Computed values

## tetragonal ScBe2C2 in I4/mmm, no. 139
r2SCAN results
volume per atom: 8.5 Å³/atom

## orthorhombic Pb2MgWO6 (lead magnesium tungstate) in Pmn21, no. 31
r2SCAN results
volume per atom: 13.0 Å³/atom
experimental value: Pb2MgWO6 (Pnma): volume 12.88 Å³/atom (diffraction)

## P2TeO7 in P21/c
r2SCAN+rVV10 results
volume per atom: 13.5 Å³/atom

## trigonal SrGaGeH in P3m1, no. 156
r2SCAN results
density ρ: 5.00 g/cm3
energy relative to the most stable decomposition products: -51 meV/atom
cohesive energy of the solid: 3.30 eV atom⁻¹

## LaW3O9 in P4/mmm
r2SCAN results
density ρ: 7.89 g/cm3
energy relative to the most stable decomposition products: 68 meV/atom
cohesive energy of the solid: 6.65 eV atom⁻¹
DOS at the Fermi level: 0.22 per eV per atom

## tetragonal BeP2O6 (beryllium metaphosphate) in I41/a, no. 88
r2SCAN+rVV10 results
E_f: -2.50 eV atom⁻¹

## Co3SnN in Pm-3m
r2SCAN, from the Fermi surface results
⟨ħω_p⟩: 3.08 eV

## rhombohedral LaSb5O12 in R-3m, no. 166
r2SCAN, of the electrons alone, at long wavelengths results
refractive index n: 2.023
Δn: 0.029

## HgPSe2S in P-1
rev-vdW-DF2 results
volume per atom: 25.2 Å³/atom

## C14 CaMg2
r2SCAN results
r2SCAN electron-phonon resistivity at 300 K in the lowest-resistivity direction: 10.87 μΩ·cm
resistivity anisotropy ρ_max/ρ_min (r2SCAN): 1.11
phonon contribution to the resistivity at 77 K (Ziman formula, r2SCAN meta-GGA): 1.64 μΩ·cm
phonon-limited (1/ρ)(dρ/dT) at T = 300 K from r2SCAN: 0.37 % per K
electron momentum relaxation time at 300 K (Drude model): 23.3 fs
intraband plasma energy at the r2SCAN level: 4.24 eV

## tetragonal RbAgPb3 in I4mm, no. 107
r2SCAN results
net spin moment: 0.00 μB/atom

## cubic TiP (titanium phosphide) in Fm-3m, no. 225
isotropic Eliashberg theory in PBEsol results
isotropic Eliashberg Tc: 4.6 K

## tetragonal NaAlSiO4 in I-4, no. 82
PBEsol results
max. thickness-shear k²: 8.1 %
largest thin-film transverse piezoelectric coefficient e31,f: 0.54 C m⁻²
highest thin-film figure of merit for energy harvesting (e31,f²/ε): 4.9 GPa

## MnP-type nickel monosilicide
r2SCAN results
E_f: -0.47 eV atom⁻¹
experimental value: formation enthalpy -86.3 kJ/mol, or -0.447 eV/atom

## ZnAl2SiP4 in Pmc21
r2SCAN+rVV10 results
net spin moment: 0.00 μB/atom

## BiSbTeS2 in Pnma
r2SCAN+rVV10 results
net spin moment: 0.00 μB/atom

## hexagonal Tc6CoGe in P-6m2, no. 187
r2SCAN results
net spin moment: 0.00 μB/atom

## anti-K2NiF4-type Ba4As2O
r2SCAN+rVV10 results
density ρ: 5.23 g/cm3
cohesive energy of the solid: 4.36 eV atom⁻¹

## LuOs3B in Pm-3m
r2SCAN results
E_f: -0.13 eV atom⁻¹

## TiP-type HfAs in P63/mmc
r2SCAN results
bulk resistivity at room temperature: 36.8 μΩ·cm

## NaLiAuIn in F-43m
r2SCAN results
E_f: -0.37 eV atom⁻¹

## trigonal CaMg2N2 (calcium magnesium nitride) in P-3m1, no. 164
r2SCAN results
r2SCAN high-frequency relative permittivity: 5.18

## monoclinic Cs3CuTiSe4 in P2/c, no. 13
r2SCAN results
density ρ: 3.98 g/cm3
energy relative to the most stable decomposition products: 14 meV/atom
cohesive energy of the solid: 3.62 eV atom⁻¹

## hexagonal Cd2Pt3O8 in P63mc, no. 186
r2SCAN results
calculated minimum vertical gap between the valence and conduction bands: 1.19 eV